compound	symmetry	case	theory	remark	result	observed
AuBiAsCl	R3m	-	PBE+D3(BJ)	without LO-TO splitting	top optical phonon 279 cm⁻¹	-
Ta2O5	I4/mmm	-	MS2	doubtful: it includes the strain energy of another functional's geometry	energy relative to the C2/m structure 132.5 meV/atom	-
Al1 B5 N6	P-62m	-	PBE0	-	calculated smallest direct gap 5.930 eV	-
B1 NdS	-	-	HSE	-	largest spin moment on one atom 3.088 μB	-
Cd1 Mg2 O6 Zn3	R3	[0001] axis strained uniaxially by +1.2%	PET-OMat-S (machine-learned potential)	-	volume 13.1 Å³ per atom	-
ZrSi4C3Ge2	P3m1	-	GGA-PBEsol	-	density of states within about 0.2 eV of the Fermi level 0.272 states/eV per atom	-
Heusler Ni2MnSb	-	-	r²SCAN	-	net moment 1.05 μB per atom	saturation moment per atom 0.825 μB
hexagonal Sb2Te	-	(0001) biaxial strain, ε = -1%	revPBE	doubtful	density of states within about 0.2 eV of the Fermi level 0.098 states/eV per atom	-
Mo2 Nb1 W1	Imm2	in the unit cell of TiNbMo2	GGA-PBEsol	-	calculated band gap 0.00 eV	-
N3 Nb2 Ta1	P-6m2	(0001) biaxial strain, ε = +3%	r²SCAN	-	density of states within about 0.2 eV of the Fermi level 0.077 states/eV per atom; energy relative to the unstrained cell 44.78 meV/atom; mean in-plane stress, positive in tension 21.01 GPa	-
Ge1 S3 Sn2	P-3m1	-	GGA-PBEsol	-	lowest optical phonon at the zone centre (negative if imaginary) -54.31 cm⁻¹	-
InGa2Bi3	P3m1	-	optB88-vdW	-	energy of formation 0.02 eV per atom	-
L12 ScIn3	-	-	GGA-PBE	-	density 6.990 g/cm³; mean distance to the nearest neighbour 3.198 Å; lattice constant a 4.523 Å; mean distance from the In site to its 12 nearest neighbours 3.198 Å	a = 4.46 Å (diffraction)
Mg1 Pb1 S2	R3m	pressurized to 6 GPa	GGA-PBEsol	-	calculated band gap 0.88 eV	-
Hf2NbVO8	Cmm2	-3% uniaxial strain along [100], other dimensions held	GGA-PBEsol	-	largest spin moment on one atom 1.655 μB; energy relative to the unstrained cell 17.34 meV/atom; uniaxial stress, positive in tension -15.91 GPa	-
high quartz (SiO2)	-	(10-10) biaxial strain, ε = +2.4%	PET-OMat-S (machine-learned potential)	-	volume 14.3 Å³ per atom	unstrained SiO2 (P6222): volume 13.23 Å³/atom (diffraction)
K1 Nb2 O6 Sc1	P4/mmm	-	r²SCAN	-	lattice constant a 3.994 Å; lattice constant c 7.886 Å; density 4.828 g/cm³; mean distance to the nearest neighbour 2.133 Å	-
Mo1 O5 Zr1	Pm	(010) biaxial strain, ε = -1%	GGA-PBEsol	-	calculated smallest direct gap 0.934 eV	-
Ag1 Al6 Au1 Hf4	C2/m	(001) biaxial strain, ε = -1%	GGA-PBEsol	-	energy relative to the unstrained cell 3.257 meV/atom; mean in-plane stress, positive in tension -3.006 GPa	-
Ge1 Pt1 Si1 V1	Pm	+3% biaxial strain in (001), no Poisson relaxation	GGA-PBEsol	-	density of states within about 0.2 eV of the Fermi level 0.672 states/eV per atom; energy relative to the unstrained cell 28.02 meV/atom; mean in-plane stress, positive in tension 9.479 GPa	-
Ge1 Ta1	Cmmm	-	r²SCAN	-	volume 19.3 Å³ per atom	-
Ge3 Ni4 Si3	P-6m2	-	GGA-PBE	-	density of states within about 0.2 eV of the Fermi level 0.302 states/eV per atom	-
InGa3S4	P3m1	-	PET-OMat-S+D3(BJ) (machine-learned potential)	without LO-TO splitting	top optical phonon 344 cm⁻¹	-
GeHgSTe	P4/mmm	-	GGA-PBEsol	-	lattice constant a 4.002 Å; lattice constant c 5.907 Å; density 7.600 g/cm³; mean distance to the nearest neighbour 2.829 Å	-